{"compound": "lanthanum platinum silicide LaPt2Si", "space_group": "R-3m, no. 166", "system": "+1% uniaxial strain along [11-20]", "method": "DFT (PBEsol)", "calculated band gap [eV]": 0.00}
{"compound": "hafnium tin oxide HfSn3O8", "space_group": "P2, no. 3", "method": "HSEsol", "calculated band gap [eV]": 3.54}
{"compound": "columbite-type tin dioxide", "method": "HSE06@PBE", "calculated band gap [eV]": 3.00, "observed": "SnO2 (Pbcn): band gap = 3.74 eV (film, optical transmission)"}
{"compound": "cubic lanthanum aluminate", "space_group": "Pm-3m, no. 221", "system": "on the lattice of YAlO3", "method": "DFT (PBEsol)", "calculated band gap [eV]": 3.52, "observed": "unstrained LaAlO3 (perovskite, R-3c): band gap = 5.6 eV"}
{"compound": "iron cobalt selenide Fe5CoSe6", "space_group": "P-3m1, no. 164", "system": "+1.5% uniaxial strain along [11-20], other dimensions held", "method": "r2SCAN meta-GGA", "calculated band gap [eV]": 0.00}
{"compound": "SnGe3Si2N8", "space_group": "Pm, no. 6", "system": "+1.5% uniaxial strain along [100]", "method": "HSE06@PBE", "calculated band gap [eV]": 3.28}
{"compound": "CdIn2O4", "space_group": "Fd-3m", "system": "on the lattice of CdGa2O4", "method": "PBE0@PBE", "calculated band gap [eV]": 3.91}
{"compound": "gamma-gallium selenide", "system": "-1.5% biaxial strain in the (0001) plane", "method": "HSE06@PBE", "calculated band gap [eV]": 1.77, "observed": "unstrained GaSe (R3m): band gap = 2.1 eV (Photoluminescence)"}
{"compound": "zirconium hafnium oxide ZrHfO4", "space_group": "P4/mmm, no. 123", "method": "HSEsol", "calculated band gap [eV]": 4.83}
{"compound": "bismuth indium gallium oxide Bi2InGaO6", "space_group": "P-6m2, no. 187", "system": "at 1.5 GPa", "method": "HSE06@PBE", "calculated band gap [eV]": 2.31}
{"compound": "Sn5S3Se7", "space_group": "P3m1, no. 156", "system": "-1.5% biaxial strain in the (0001) plane", "method": "HSE06@PBE", "calculated band gap [eV]": 1.18}
{"compound": "arsenopyrite (iron arsenic sulfide)", "system": "-4.5% biaxial strain in the (100) plane", "method": "HSEsol", "remark": "doubtful", "calculated band gap [eV]": 1.34, "observed": "unstrained FeAsS (P21/c): band gap = 0.78 eV"}
{"compound": "InGaN2", "space_group": "Pmc21", "system": "-1.5% uniaxial strain along [001]", "method": "optB88-vdW", "calculated band gap [eV]": 0.47, "observed": "In0.5Ga0.5N (alloy, wurtzite, P63mc): band gap = 1.75 eV (film, 295 K, optical absorption)"}
{"compound": "zirconium titanium oxide ZrTi3O8", "space_group": "Immm, no. 71", "method": "DFT-LDA", "calculated band gap [eV]": 1.91}
{"compound": "monoclinic InSe", "space_group": "C2/m", "method": "r2SCAN+D3(BJ)", "calculated band gap [eV]": 1.34, "observed": "InSe (phase not stated): band gap = 1.32 eV (0 K)"}
{"compound": "potassium mercury oxide K2HgO2", "space_group": "I4/mmm, no. 139", "method": "HSE06 hybrid DFT", "calculated band gap [eV]": 3.54}
{"compound": "potassium lutetium hafnium selenide KLuHf2Se6", "space_group": "Amm2, no. 38", "method": "HSE06@PBE", "calculated band gap [eV]": 1.02}
{"compound": "barium lead titanium oxide BaPbTi2O6", "space_group": "Cm, no. 8", "system": "on the lattice of BaPbZr2O6", "method": "DFT (PBEsol)", "calculated band gap [eV]": 2.81}
{"compound": "cadmium mercury selenide Cd5HgSe6", "space_group": "P3m1, no. 156", "method": "HSE06+D3(BJ)-ATM", "calculated band gap [eV]": 1.11}
{"compound": "TaSi6C5Ge2", "space_group": "R3m, no. 160", "method": "GFN1-xTB (tight binding)", "calculated band gap [eV]": 0.00}
{"compound": "In5S5Cl", "space_group": "P2_1/m, no. 11", "method": "DFT (PBE)", "calculated band gap [eV]": 1.22}
{"compound": "magnesium cadmium zinc oxide Mg2CdZnO4", "space_group": "P4/mmm, no. 123", "system": "P4mm order with 57% unlike pairs", "method": "DFT (PBE)", "calculated band gap [eV]": 0.66}
{"compound": "SnGe3Se2Te2", "space_group": "Pm, no. 6", "method": "r2SCAN+rVV10", "calculated band gap [eV]": 0.61}
{"compound": "Cs2AgLaCl6", "space_group": "Fm-3m", "method": "PBE0@PBE", "calculated band gap [eV]": 6.04}